We ran r2SCAN on Er-doped polar orthorhombic Hf₀.₅Zr₀.₅O₂ (Pca2₁) with Er on 6.25% of cation sites and charge-compensating vacancies on 1.56% of O sites ((111) film, +2% biaxial strain, one Hf₁₅Zr₁₅Er₂O₆₃ SQS) (remark: not checked against measurements) and found that its lattice constant a is 5.318 Å, its lattice constant b is 5.110 Å and its lattice constant c is 5.138 Å.
When wurtzite-structure GaN with 16.7% of its cation sites occupied by In ((0001) film, +1% biaxial strain, one Ga₄₀In₈N₄₈ SQS) is calculated with LDA (remark: not checked against measurements), the lattice constant a is 3.243 Å and the lattice constant c is 5.197 Å.
We ran LDA on Y-doped ferroelectric orthorhombic HfO₂ (Pca2_1) with 12.5% of the cations substituted, the dopants clustered on neighboring sites and charge-compensating vacancies on 3.12% of the O sites (Hf₂₈Y₄O₆₂ cell at its equilibrium lattice parameters) (remark: not checked against measurements) and found that its lattice constant a is 5.176 Å, its lattice constant b is 5.025 Å and its lattice constant c is 5.057 Å.
We ran PBEsol on Be and Ge co-doped wurtzite GaN (8.33% and 8.33% of cation sites, respectively) (zero stress, one Ga₄₀Be₄Ge₄N₄₈ special quasirandom structure (SQS)) (remark: not checked against measurements) and found that its lattice constant a is 3.151 Å and its lattice constant c is 5.134 Å.
We ran RPBE on CsCl-type LaZn (remark: the lattice has imaginary phonons at 295 K in one or more functionals) and found that its lattice constant a is 3.814 Å. In experiments on LaZn (Pm-3m), a = 3.76 Å (diffraction).
We ran LDA on Zr-doped o-HfO₂ (Pca2₁) at 75% of the cation sites, with the dopants layered in successive adjacent cation planes perpendicular to b (Zr₂₄Hf₈O₆₄ cell at its equilibrium lattice parameters) and found that its lattice constant a is 5.205 Å, its lattice constant b is 5.007 Å and its lattice constant c is 5.022 Å.
We ran HSE06 on Mg-doped polar orthorhombic Hf₀.₅Zr₀.₅O₂ (Pca2₁) with Mg on 6.25% of cation sites and charge-compensating vacancies on 3.12% of O sites (zero stress, one Hf₁₅Zr₁₅Mg₂O₆₂ special quasirandom structure (SQS)) (remark: not checked against measurements) and found that its lattice constant a is 5.228 Å, its lattice constant b is 5.051 Å and its lattice constant c is 5.085 Å.
We ran r2SCAN on zinc-blende GaN co-doped with 8.33% Zn on the cation sublattice and 8.33% O on the anion sublattice (zero stress, one Ga₄₄Zn₄N₄₄O₄ special quasirandom structure (SQS)) (remark: not checked against measurements) and found that its lattice constant a is 4.505 Å.
When rock-salt AlN co-doped with 6.25 at.% Zn and 2.08 at.% W (cation basis) (zero stress, one Al₄₄Zn₃WN₄₈ special quasirandom structure (SQS)) is calculated with r2SCAN (remark: not checked against measurements), the lattice constant a is 4.068 Å.
When wurtzite AlN with Yb on 25% of the cation sites (stress-free, one quasi-random Al36Yb12N48 cell) is calculated with r2SCAN (remark: not checked against measurements), the lattice constant a is 3.271 Å and the lattice constant c is 5.096 Å.
When perovskite-type BaSnO₃ ((001) film, +2% epitaxial strain, P4/mmm structure, pseudocubic cell with a ≤ b) is calculated with r2SCAN+rVV10 (remark: not checked against measurements), the lattice constant a is 4.203 Å, the lattice constant b is 4.203 Å, the lattice constant c is 4.074 Å, the volume per formula unit is 71.98 Å³ and the mean bond angle at the anions that join octahedra is 180.0 degrees.
When rock salt Al0.75Sc0.25N with Zr on 12.5% of the cation sites and compensating vacancies on 4.17% of the cation sites (stress-free, one quasi-random Al28Sc12Zr6N48 cell) is calculated with r2SCAN (remark: not checked against measurements), the lattice constant a is 4.272 Å.
We ran PBEsol on the polar Pca2₁ phase of ZrO₂ with 6.25 cat.% La and 6.25 cat.% Ta (zero stress, one Zr₂₈La₂Ta₂O₆₄ special quasirandom structure (SQS)) (remark: not checked against measurements) and found that its lattice constant a is 5.276 Å, its lattice constant b is 5.086 Å and its lattice constant c is 5.103 Å.
We ran LDA on Na-doped rocksalt Zn₀.₆₇Mg₀.₃₃O with 4.17% cation substitution and charge-compensating vacancies on 2.08% of the oxygen sites (zero stress, one Zn₃₀Mg₁₆Na₂O₄₇ special quasirandom structure (SQS)) (remark: not checked against measurements) and found that its lattice constant a is 4.204 Å.
We ran LDA on wurtzite-phase ZnO with an uncompensated oxygen vacancy concentration of 6.25% of O sites (Zn₄₈O₄₅ cell at its equilibrium lattice parameters) (remark: not checked against measurements) and found that its lattice constant a is 3.155 Å and its lattice constant c is 5.090 Å.
We ran LDA on Y-substituted GaN in the layered hexagonal phase, kept flat, with Y at 8.33% cation-site occupancy (wz (0001) in-plane lattice, ε∥ = +2%, 1 SQS, Ga₄₄Y₄N₄₈) (remark: not checked against measurements) and found that its lattice constant a is 3.270 Å and its lattice constant c is 4.834 Å.
We ran r2SCAN+rVV10 on anatase-phase TiO₂ in which tin replaces 1 of the titanium atoms in 8 formula units (P4̄2m phase under 0% (001) epitaxial strain, crystallographic axes of ideal anatase chosen so that a ≤ b) (remark: not checked against measurements) and found that its lattice constant a is 3.792 Å, its lattice constant b is 3.792 Å, its lattice constant c is 9.702 Å and its volume per formula unit is 34.88 Å³.
When nitrogen-doped polar orthorhombic ZrO₂ (space group Pca2_1), N on 6.25% of anion sites, compensating V_O on 3.12% of O sites (Zr₃₂O₅₈N₄ cell at its equilibrium lattice parameters) is calculated with PBEsol (remark: not checked against measurements; the polar phase is strongly distorted; a more distorted form of the stress-free polar phase is lower), the lattice constant a is 5.206 Å, the lattice constant b is 5.074 Å and the lattice constant c is 5.097 Å.
We ran LDA on perovskite CaTiO3 with 1 Ga for Ti and 1 Nb for Ti in 8 formula units (lowest arrangement found, stress-free, space group P1, pseudocubic axes a ≤ b ≤ c) (remark: not checked against measurements) and found that its lattice constant a is 3.768 Å, its lattice constant b is 3.784 Å, its lattice constant c is 3.785 Å, its volume per formula unit is 53.96 Å³, its mean bond angle at the anions that join octahedra is 152.4 degrees and its largest deviation of a cell angle from 90° is 1.3 degrees.
We ran r2SCAN on wurtzite-structure GaN with 33.3% of its cation sites occupied by Yb (zero stress, one Ga₃₂Yb₁₆N₄₈ special quasirandom structure (SQS)) (remark: not checked against measurements) and found that its lattice constant a is 3.377 Å and its lattice constant c is 5.284 Å.
When rock-salt AlN co-doped with 4.17 at.% Zn and 4.17 at.% Zr (cation basis) (zero stress, one Al₄₄Zn₂Zr₂N₄₈ special quasirandom structure (SQS)) is calculated with r2SCAN (remark: not checked against measurements), the lattice constant a is 4.087 Å.
We ran HSE06 on polar orthorhombic (Pca21) Hf0.5Zr0.5O2 with Ca on 6.25% of the cation sites and compensating vacancies on 3.12% of the O sites (stress-free, one quasi-random Hf15Zr15Ca2O62 cell) (remark: not checked against measurements) and found that its lattice constant a is 5.264 Å, its lattice constant b is 5.052 Å and its lattice constant c is 5.112 Å.
We ran LDA on rutile TiO₂ codoped with 1 Sb_Ti and 1 N_O per 8 f.u. (lowest-energy configuration found, zero stress, space group Imm2, ideal rutile axes a ≤ b) (remark: not checked against measurements) and found that its lattice constant a is 4.576 Å, its lattice constant b is 4.576 Å, its lattice constant c is 2.957 Å, its volume per formula unit is 30.96 Å³ and its largest deviation of a cell angle from 90° is 0.3 degrees.
When Sr and Ge co-doped wurtzite AlN (4.17% and 4.17% of cation sites, respectively) (zero stress, one Al₄₄Sr₂Ge₂N₄₈ special quasirandom structure (SQS)) is calculated with r2SCAN+rVV10 (remark: not checked against measurements), the lattice constant a is 3.138 Å and the lattice constant c is 5.029 Å.